crystal, symmetry, system, theory, remark, highest optical phonon frequency at Γ [1/cm], experiment
TiPdAu, No. 107, "(110) biaxial strain, ε = -1%", PET-OMAD-S (machine-learned potential), without LO-TO splitting, 225, -
K2NiF4-type Sr₂VO₄, -, "(001) biaxial strain, ε = +3%", DFT-PBEsol, without LO-TO splitting, 552, "unstrained Sr2VO4 (I4/mmm): highest zone-centre phonon = 605 cm⁻¹ (polycrystal, 280 K, Lorentz fit to infrared reflectivity)"
Mo2CrMn3, R-3m, -0.5% biaxial strain in the (0001) plane, MACE-MPA-0 (machine-learned potential), without LO-TO splitting, 257, -
Sc₅AlN₆, No. 47, -, DFT-r2SCAN, without LO-TO splitting, 714, -